Simulation summary

## Cs2Cd2AsBi (space group P4mm, no. 99)
TM results
volume: 33.8 Å³ per atom

## HgGaCl4 (mercury gallium chloride) (space group P-1, no. 2), P = 1 GPa
HSE06+D3 results
volume: 26.6 Å³ per atom

## Pb3SnSe3Te (space group Amm2, no. 38), under biaxial strain of -2% in the (001) plane
PBEsol results
volume: 28.3 Å³ per atom

## C4H12Br4FeP (space group F-43m, no. 216), P = 2 GPa
r2SCAN+D3(BJ) results
volume: 13.1 Å³ per atom

## BaSr2Sc2O6 (barium strontium scandium oxide) (space group I4/mmm, no. 139)
PBEsol results
volume: 15.4 Å³ per atom

## Sn2Cu5S7 (tin copper sulfide) (space group C2, no. 5)
PBEsol results
volume: 19.2 Å³ per atom
measured: volume = 19.59 Å³/atom (293 K, diffraction)

## Zr2SiGeO8 (space group I-4m2, no. 119)
HSE06 results
volume: 11.3 Å³ per atom

## intermetallic Fe3Ni (space group Immm, no. 71)
SOGGA results
volume: 11.0 Å³ per atom

## SrCu2GeSb2 (space group P-3m1, no. 164), under biaxial strain of +1% in the (0001) plane
PBEsol results
volume: 22.0 Å³ per atom

## intermetallic VMn8 (space group I4/mmm, no. 139)
PBEsol results
volume: 10.7 Å³ per atom

## Sr4Ca2SnGeTe8 (space group C2/m)
r2SCAN results
volume: 34.6 Å³ per atom

## BaZrSn2O7 (barium zirconium tin oxide) (space group C2, no. 5)
SevenNet-0 (machine-learned potential) results
volume: 17.0 Å³ per atom

## intermetallic PtAg (space group R-3m, no. 166)
PET-MAD-S 1.6 (machine-learned potential) results
volume: 16.1 Å³ per atom

## Ba3IrO6 (barium iridium oxide) (space group C2/m, no. 12), under biaxial strain of -2.4% in the (010) plane
PBEsol results
volume: 16.1 Å³ per atom

## cesium hexafluoroiridate(IV) (space group P-3m1, no. 164)
BLYP results
volume: 20.3 Å³ per atom
measured: volume = 18.78 Å³/atom (296 K, diffraction)

## AlMoN2 (aluminum molybdenum nitride) (space group Pmma, no. 51)
PBEsol results
volume: 9.3 Å³ per atom

## rutile-type ruthenium dioxide
PBEsol results
volume: 10.3 Å³ per atom
measured: volume = 10.46 Å³/atom (diffraction)

## intermetallic CoRu8 (space group I4/mmm, no. 139)
PBEsol results
volume: 13.0 Å³ per atom

## In2Ti2O7 (indium titanium oxide) (space group C2/m, no. 12), under biaxial strain of -1% in the (001) plane
PBEsol results
volume: 13.6 Å³ per atom

## Na2YAsO4 (space group P2/m, no. 10)
PBEsol results
volume: 12.9 Å³ per atom

## LaLu2NbO7 (lanthanum lutetium niobium oxide) (space group Cmcm, no. 63)
MACE-MPA-0 (machine-learned potential) results
volume: 13.5 Å³ per atom

## Zr5Al3C (space group P63/mcm)
PET-OMAD-S (machine-learned potential) results
volume: 18.2 Å³ per atom

## intermetallic TiNb6In (space group Amm2, no. 38), P = 3 GPa
r2SCAN results
volume: 17.9 Å³ per atom

## VSn2PtS8 (vanadium tin platinum sulfide) (space group P2/m, no. 10), uniaxial strain ∥ [100]: -3.6%
rev-vdW-DF2 results
volume: 20.3 Å³ per atom

## Al2AsSb (space group Aem2, no. 39)
MACE-MPA-0 (machine-learned potential) results
volume: 26.3 Å³ per atom

## C20H16Br2 (space group P-1, no. 2), under biaxial strain of +0.75% in the (001) plane
r2SCAN+rVV10 results
volume: 10.3 Å³ per atom
measured: unstrained C20H16Br2 (P-1): volume = 10.60 Å³/atom (133 K, diffraction)

## CuZnSi2O6 (space group P3m1, no. 156)
r2SCAN results
volume: 9.5 Å³ per atom

## intermetallic NbV4Rh (space group F-43m, no. 216), uniaxial strain ∥ [001]: +1.5%
PET-MAD-S 1.6 (machine-learned potential) results
volume: 14.1 Å³ per atom

## TiWPt2Al4 (space group Pmm2), -1% biaxial strain in the (001) plane
EAM (force field) results
remark: doubtful: it relaxed to a cell whose proportions differ from the given one's by over 8%
volume: 16.2 Å³ per atom

## lead zirconate (space group Amm2, no. 38)
PBEsol results
volume: 14.4 Å³ per atom
measured: volume = 14.36 Å³/atom (diffraction)

## B2 IrAl (space group Pm-3m, no. 221), uniaxial strain ∥ [110]: +2%
LDA results
volume: 13.2 Å³ per atom

## SRO (space group Imma, no. 74), under biaxial strain of +2% in the (010) plane
PBEsol results
volume: 12.3 Å³ per atom
measured: unstrained SrRuO3 (Pnma): volume = 12.08 Å³/atom (diffraction)